At the PBEsol level, a (010)-oriented NiSi2P3 surface in Imm2 (11.1 Å slab) shows a workfunction of 5.55 eV.
According to HSE06@PBE, K8Ag2Au2Bi3Sb in Cm has a computed bandgap of 1.45 eV.
At the PBEsol level, a (010)-oriented ordered Zr0.5Ti0.5Si2 surface in Amm2 (7.2 Å slab) shows an electronic density of states near the Fermi level (within about 0.2 eV) of 0.655 states/eV per atom.
According to r²SCAN, NaMnP in P4/nmm has an electronic density of states near the Fermi level (within about 0.4 eV) of 0.578 states/eV per atom, a spin polarization near the Fermi level of -13.16 % and a largest single-site spin moment (m_max) of 2.336 μ_B. Experimentally, it has an ordered moment of 3.63 μB (powder, for Mn, 15 K, neutron diffraction).
At the PBE level, a (11-20)-oriented ordered AlP0.5Sb0.5 surface in R3m (8.3 Å slab) shows a mean nearest-neighbor separation of 2.441 Å, a geometric slab thickness excluding atomic radii of 7.337 Å and a shortest interatomic contact of 2.346 Å.
According to PW91, a (101)-oriented NiCoSi4 surface in P4/mmm (6.2 Å slab) has a workfunction of 5.02 eV.
According to r²SCAN, a neutral C interstitial defect (C_i) in MoN in P6_3/mmc (32-atom host supercell, Mo-rich regime) (remark: doubtful: it includes the strain energy of another functional's geometry) has a ΔE_f of 3.96 eV.
At the LAK level, SnPbSi4C5Ge in Cm (remark: doubtful: it includes the strain energy of another functional's geometry) shows an enthalpy of mixing ΔH_mix from the Cm end members Sn2Si4C5Ge and Pb2Si4C5Ge of 100.1 meV atom⁻¹.
At the vdW-DF-cx level, the (100) surface of AuPS4 in I-4 (6.6 Å film) shows a computed bandgap of 1.07 eV.
At the PBE level, a (001)-oriented B20 RhGe surface (12.1 Å slab) shows a workfunction of 4.48 eV.
According to PBEsol, Nb3V2TaC6 in C2/m has a V/N of 10.3 A^3/atom.
According to r²SCAN+rVV10, a N dopant on an O site (N_O) in RbCOF3 in P2_1/c (1 of 4 replaced) has a total spin moment m_s of the cell of 1 μ_B and a largest single-site spin moment (m_max) of 0.369 μ_B.
According to PBEsol, the neutral Si self-interstitial (Si_i) in PtIrHf2Si2 in Pmc2_1 (periodic cell with 24 atoms) has an electronic density of states near the Fermi level (within about 0.4 eV) of 0.332 states/eV per atom.
At the PBE+D3(BJ) level, a nanosheet of 1T-HfS2 (5 monolayers) shows a mean nearest-neighbor separation of 2.537 Å, a z_max − z_min of the atomic positions of 25.93 Å and an avg. interlayer spacing of 5.754 Å.
According to optB88-vdW, a nanosheet of ScAsSe2Te in R3m (layer count 1) (remark: doubtful) has an ionization energy of 6.59 eV.
At the PET-MAD-S 1.6 (machine-learned potential) level, PtRb2I6 in Fm-3m shows a longitudinal sound velocity v_l (polycrystalline) of 1.930 km s⁻¹, a polycrystalline transverse sound velocity of 1.097 km s⁻¹ and a Debye temperature from elastic constants of 105.7 K.
According to HSE06@PBE, a (11-20)-oriented ordered ZnS0.5Se0.5 surface in R3m (3.9 Å slab) has an ionization energy of 6.69 eV.
According to vdW-DF-cx, Ga3PdLa in I-4m2 has an electronic density of states near the Fermi level (within about 0.2 eV) of 0.411 states/eV per atom.
At the PET-OMat-S (machine-learned potential) level, a (110)-oriented CoRuTa2 surface in P4/mmm (6.4 Å slab) (remark: not the ground state) shows a surface energy of 2.09 J m⁻².
According to MACE-MPA-0+D3(BJ) (machine-learned potential), AlScGaInO6 in Cm has a polycrystalline shear modulus in the Voigt-Reuss-Hill approximation of 39.02 GPa, a Hill-averaged Young's modulus of 106.3 GPa, a Γ-point frequency of the computational cell's topmost phonon branch of 701.5 cm-1, an enthalpy of mixing ΔH_mix from the Cm end members InGaAl2O6 and InGaSc2O6 of 59.54 meV atom⁻¹, a Voigt-Reuss-Hill Poisson ratio ν_VRH of 0.362 and a longitudinal sound velocity v_l (polycrystalline) of 6.038 km s⁻¹.
According to HSE06@PBE, a nanosheet of PbGe3Se4 has a computed bandgap of 1.61 eV.
According to MACE-MPA-0 (machine-learned potential), a Cr dopant on a Mo site (Cr_Mo) in Mo2WC3 in P-6m2 (1 of 8 replaced) has a substitution energy E_sub of 0.66 eV.
According to PET-MAD-S 1.6 (machine-learned potential), ordered AlP0.6As0.4 in Imm2 (remark: without LO-TO splitting) has a highest Γ-point phonon frequency of 448 cm-1.
At the HSE06@PBE level, the (001) surface of rutile ZnF2 in P42/mnm (6.3 Å film) shows an ionization energy of 10.02 eV.